DFT results

Calculations on InPdRhY in F-43m with HSE06 yield a cell volume per atom of 18.6 Å^3/atom.
With PET-MAD-S 1.6 (machine-learned potential), we obtain for HfP4Pt4Ti2 in I-42m a cell volume per atom of 17.8 Å^3/atom.
With r2SCAN, we obtain for CdS3TeZn3 in P3m1 (uniaxially strained by -0.75% along [1-100]) a cell volume per atom of 23.1 Å^3/atom.
Calculations on FeHf2MnRu4 in I4/mmm with PBEsol yield a cell volume per atom of 14.7 Å^3/atom.
With EAM (force field), we obtain for Al3PtTi2 in Cmmm (remark: doubtful: it relaxed to a cell whose proportions differ from the given one's by over 8%) a cell volume per atom of 16.5 Å^3/atom.
With HSE06, we obtain for AuGa5 in P-62m (remark: doubtful: it relaxed to a cell whose proportions differ from the given one's by over 8%) a cell volume per atom of 18.2 Å^3/atom.
With r2SCAN, we obtain for half-Heusler BiNiY in F-43m (under 8 GPa) a cell volume per atom of 20.7 Å^3/atom.
Calculations on MoSe6TaTi in P3m1 with rVV10 yield a cell volume per atom of 22.1 Å^3/atom.
Calculations on PbSn in Pmma with PET-OMAD-S (machine-learned potential) yield a cell volume per atom of 38.0 Å^3/atom.
Calculations on CsIO6Pb in P312 with r2SCAN yield a cell volume per atom of 19.4 Å^3/atom.
Calculations on rock salt sodium bromide with LDA yield a cell volume per atom of 24.6 Å^3/atom. Measurements on NaBr (Fm-3m) find a volume of 26.65 Å³/atom (305 K, diffraction).
Calculations on Hg2STe3Zn2 in Pm with PET-OMat-S (machine-learned potential) yield a cell volume per atom of 30.6 Å^3/atom.
With vdW-DF2, we obtain for AgBaGaZn2 in Imm2 (under 3 GPa) a cell volume per atom of 24.4 Å^3/atom.
With PET-OMat-S+D3(BJ) (machine-learned potential), we obtain for BrIIn2S2 in Cm a cell volume per atom of 30.0 Å^3/atom.
Calculations on CdHgTe4Zn2 in R3m with SOGGA yield a cell volume per atom of 30.7 Å^3/atom.
Calculations on ScLuO3 in P-6m2 with SevenNet-l3i5 (machine-learned potential) yield a cell volume per atom of 16.1 Å^3/atom.